According to r2SCAN+D4, the tetragonal CsNaTe(100) surface (space group P4/nmm, tetragonal) (13.1 Å slab) (remark: doubtful: it includes the strain energy of another functional's geometry) has a surface energy γ of 0.33 J/m^2.
At the DFT (LDA) level, a neutral arsenic vacancy in tetragonal As₂Sc₃Te (space group I4/mmm, tetragonal) (30-site supercell, all Δμ = 0 relative to the elemental phases) (remark: doubtful: it includes the strain energy of another functional's geometry) shows an E_f of 3.74 eV.
According to DFT (PBEsol), bismuth at the beryllium position in zinc-blende beryllium selenide (space group F-43m, cubic) (1 out of 27) (remark: doubtful) has a substitutional energy of 4.72 eV.
According to MS0, tetragonal copper aluminum telluride (CuAlTe₂) (space group I-42d, tetragonal) has a calculated widest DOS gap near the Fermi level E_F of 1.610 eV and a calculated energy gap between occupied and unoccupied states of 1.610 eV. As measured, CuAlTe2 (I-42d) has a band gap of 2.06 eV.
According to hybrid DFT (HSE06), ZrPtAl (space group P-62m) has a calculated bandgap energy of 0.00 eV.
At the MACE-MPA-0 (machine-learned potential) level, the monoclinic BiHfO₆Sr₂(010) surface (space group P2₁/c, monoclinic) (11.9 Å slab) shows a surface energy γ of 0.76 J/m^2.
According to DFT (r2SCAN), orthorhombic Al₂NiTi (space group Cmcm, orthorhombic) has an enthalpy of formation of -0.55 eV atom⁻¹.
At the DFT (PBEsol) level, the (110) surface of CrMn2Si (space group P4/mmm) (5.9 Å film) (remark: doubtful) shows a surface energy γ of 2.68 J/m^2.
At the PET-OMat-S (machine-learned potential) level, ZrFePd4 (space group F-43m) shows a Poisson's ratio (Voigt–Reuss–Hill average) of 0.345, an aggregate compressional wave velocity V_P of 4.747 km/s, a speed of sound (shear waves, polycrystal) of 2.308 km/s and a θ_D from the mean sound velocity of 302.3 K.
At the rev-vdW-DF2 level, tetragonal AlMoTi₂ (space group P4/mmm, tetragonal) (remark: doubtful: it includes the strain energy of another functional's geometry) shows an enthalpy of formation of -0.34 eV atom⁻¹.
According to DFT (r2SCAN), a neutral Ir-on-Ga antisite in IrCoGa2 (space group Fm-3m) (32-atom cell) has an average outward displacement of the defect's nearest neighbors of 0.021 Å and a largest displacement magnitude among host-lattice atoms of 0.048 Å.
At the hybrid DFT (HSE06) level, a neutral Hf vacancy (13-fold site) in Hf6PtIn2 (space group P-62m) (27-atom cell) shows a mean density of states in a window of roughly ±0.4 eV centred on E_F of 0.579 states/eV per atom.
According to SevenNet-l3i5 (machine-learned potential), a neutral niobium-on-hafnium antisite (site 1 of 2) in hexagonal HfN₂Nb (space group P-6m2, hexagonal) (48-site supercell, all Δμ = 0 relative to the elemental phases) has an E_f of 1.45 eV.
At the DFT (LDA) level, neutral helium in an interstitial position in tetragonal Al₂Ti₃W (space group P4/mmm, tetragonal) (supercell size: 24 atoms) shows a mean density of states in a window of roughly ±0.4 eV centred on E_F of 0.747 states/eV per atom.
According to hybrid DFT (HSE06), monoclinic Cd₅Pb₃S₆Te₂ (space group Cm, monoclinic) has a cell parameter a of 29.70 Å, a unit-cell edge length b of 4.284 Å and a c-axis lattice parameter of 7.343 Å.
At the DFT (PBEsol) level, monoclinic ordered Mg₀.₂Zn₀.₈Se₀.₂S₀.₈ (space group Cm, monoclinic) shows an electron effective mass m* of 0.16 mₑ.
At the DFT (LDA) level, the (11-20) surface of CsRbCd2P2 (space group P-3m1) (11.0 Å film) shows an EA of 3.08 eV.
At the hybrid DFT (HSE06) level, the tetragonal CoPd₂(001) surface (space group I4/mmm, tetragonal) (16.6 Å slab) shows a mean density of states in a window of roughly ±0.2 eV centred on E_F of 0.287 states/eV per atom, a spin polarization near the Fermi level of -21.45 % and a maximum local spin moment of 2.460 Bohr magnetons.
According to DFT (r2SCAN), avogadrite (KBF4) (space group Pnma) has a V/N of 13.4 Å³/atom. In experiments on it, the volume is 13.90 Å³/atom (diffraction).
At the DFT (r2SCAN) level, monoclinic ordered LaTe₀.₅Se₀.₂₅S₀.₂₅ (space group P2/m, monoclinic) shows a cell parameter a of 7.609 Å, a unit-cell edge length b of 4.381 Å and a c-axis lattice parameter of 7.751 Å.
At the DFT (r2SCAN) level, the tetragonal Pt₈W(001) surface (space group I4/mmm, tetragonal) (3.9 Å slab) shows a mean density of states in a window of roughly ±0.2 eV centred on E_F of 0.829 states/eV per atom.
According to DFT (PBEsol), monoclinic ordered SrZn₀.₅Hg₀.₅O₂ (space group P2/m, monoclinic) has a ΔE_mix vs. R-3m SrZnO₂ and R-3m SrHgO₂ of 8.839 meV/atom.
At the hybrid DFT (HSE06) level, BaMgPb (space group P4/nmm) shows a V/N of 34.2 Å³/atom.
At the hybrid DFT (HSE06) level, the tetragonal La₂Sr(110) surface (space group I4/mmm, tetragonal) (13.2 Å slab) shows a calculated bandgap energy of 0.00 eV.
According to optPBE-vdW, a neutral native selenium interstitial in orthorhombic ordered CdS₀.₂₅Se₀.₇₅ (space group Amm2, orthorhombic) (32-site supercell, all Δμ = 0 relative to the elemental phases) (remark: doubtful: it includes the strain energy of another functional's geometry) has an E_f of 1.83 eV.
According to EAM (force field), tetragonal CuNi₂Zr (space group I4/mmm, tetragonal) has a V/N of 13.1 Å³/atom.
At the hybrid DFT (HSE06) level, a (110) surface slab of AgAuScY (thickness ≈ 10 Å, Zn substituted for the outermost Ag) shows a mean density of states in a window of roughly ±0.2 eV centred on E_F of 0.760 states/eV per atom.
According to HISS+SOC, the tetragonal PtSi₂Zr₂(100) surface (space group P4/mbm, tetragonal) (12.7 Å slab) has a mean density of states in a window of roughly ±0.2 eV centred on E_F of 0.317 states/eV per atom.
According to DFT (PBEsol), a (110) surface slab of Ir₂MgSc₃ (thickness ≈ 9 Å, indices referred to the ordered cell) has a cell parameter a of 4.391 Å, a unit-cell edge length b of 11.77 Å, an average nearest-neighbor distance of 2.715 Å and an out-of-plane distance between the outermost atoms of 6.991 Å.
According to r2SCAN+SOC, hexagonal SbSc₂Se (space group P-6m2, hexagonal) (remark: doubtful: it includes the strain energy of another functional's geometry) has an enthalpy of formation of -1.47 eV atom⁻¹.
At the BEEF-vdW level, monoclinic ordered WVS₃.₅Se₀.₅ (space group Cm, monoclinic) shows a mean density of states in a window of roughly ±0.4 eV centred on E_F of 0.267 states/eV per atom, a spin polarization near the Fermi level of -38.15 % and a maximum local spin moment of 0.814 Bohr magnetons.
According to PET-OMAD-S (machine-learned potential), the rhombohedral Ag₄Al₃(11-20) surface (space group R3m, rhombohedral) (7.3 Å slab) has a surface energy γ of 1.13 J/m^2.